Simulation summary

Formula	Space group	System	Functional	Remark	Result	measured
HfNb2MoC4	P2/m	-	r2SCAN+SOC	-	density of states N(E) averaged over approximately EF ± 0.2 eV 0.327 states/eV per atom	-
BaPdP	P63/mmc	on the lattice of BaCuP	DFT (LDA)	-	density of states N(E) averaged over approximately EF ± 0.2 eV 0.602 states/eV per atom	-
In2AlBAs4	Amm2	-	DFT-r2SCAN	-	volume 23.0 Å³ per atom	-
Gd2Si2O7	C2/m	at 5 GPa	DFT-HSE06	-	largest single-site spin moment (m_max) 6.924 μ_B	-
CaGeO3	Cmcm	-	rigid-ion Morse (force field)	-	volume 10.5 Å³ per atom	CaGeO3 (Pnma): volume = 10.32 Å³/atom (diffraction)
Na2Bi2O2SSe	P4mm	+1.5% uniaxial strain along [001]	OFR2	-	E(ε) − E(0) 0.780 meV atom⁻¹; σ (uniaxial, tension positive) 1.147 GPa	-
MgHfN2	R-3m	-1.5% uniaxial strain along [0001]	DFT-r2SCAN	-	volume 11.0 Å³ per atom	-
MgCd5S2Te4	P3m1	-	PET-OMAD-S (machine-learned potential)	-	compression modulus 43 GPa	-
In2TeS	Pmn21	-1% uniaxial strain along [001]	DFT-r2SCAN	-	E(ε) − E(0) 0.659 meV atom⁻¹; σ (uniaxial, tension positive) -0.683 GPa	-
NiCoO2	R-3m	+1.2% biaxial strain in the (0001) plane	MACE-MPA-0 (machine-learned potential)	without LO-TO splitting	ω_max(Γ) 592 cm⁻¹	-
HfZr2Cu	P4/mmm	-	DFT-HSE06	-	volume 20.3 Å³ per atom	-
CuAlI4	I-4	-	PET-OMat-S+D3(BJ) (machine-learned potential)	-	Voigt–Reuss–Hill shear modulus 9.42 GPa; polycrystalline Young's modulus (Hill) 23.34 GPa; elastic stiffness coefficient c11 22.11 GPa; elastic stiffness coefficient c12 6.82 GPa; elastic stiffness coefficient c13 13.65 GPa; elastic stiffness coefficient c33 25.79 GPa	-
Sr2Ca4Te5Se	C2/m	-	MS0	-	formation energy from the elements -1.85 eV/atom	-
In2Ga2N3Sb	R3m	at 16 GPa	HSE12	-	volume 15.1 Å³ per atom	-
La2W4SiGe3C2	I4mm	+0.8% uniaxial strain along [110]	DFT-HSE06	-	volume 16.7 Å³ per atom	-
Ca5Se4Te	I4/m	-	DFT-PBEsol	-	volume 26.5 Å³ per atom	-
Cs2CaBrClI2	Immm	-	DFT (LDA)	doubtful	hole effective mass mh* harmonically averaged over directions 1.287 m_0	-
CsRbThSrS4	P2/m	-	MACE-MPA-0 (machine-learned potential)	-	Voigt–Reuss–Hill shear modulus 20.25 GPa; polycrystalline Young's modulus (Hill) 51.05 GPa; polycrystalline Poisson's ratio ν (Hill average) 0.261; speed of sound (longitudinal, polycrystalline) 3.813 km s⁻¹; polycrystalline transverse sound velocity 2.170 km s⁻¹; Debye temperature from elastic constants 225.8 K	-
KSrMg4	F-43m	-	WC	doubtful	density of states N(E) averaged over approximately EF ± 0.2 eV 0.737 states/eV per atom	-
CdTl4Sb4Se	R3m	-	HSE12+SOC	doubtful: the k-points may have missed a band edge, or a crossing of bands	theoretical energy gap 0.31 eV	-
Mg3ZnGe2O8	P-3m1	-	PET-OMat-S+D3(BJ) (machine-learned potential)	without LO-TO splitting	ω_max(Γ) 775 cm⁻¹	-
MgCdZn2S4	Cm	-	BEEF-vdW	-	volume 22.6 Å³ per atom	-
LaRhAsO	P4/nmm	-	DFT-r2SCAN	-	volume 18.2 Å³ per atom	-
In2AlAs2Sb	I-4m2	at 1.5 GPa	DFT-PBEsol	without LO-TO splitting	ω_max(Γ) 331 cm⁻¹	-